DFT results

Compound & Theory & Compression modulus [GPa] & experiment \\
\hline
rock-salt EuSe & vdW-DF2 & 40 & bulk modulus 48 GPa (cubic) \\
D03-ordered Fe$_{3}$Al & GGA-PBEsol & 193 & bulk modulus 147 GPa (sound velocities) \\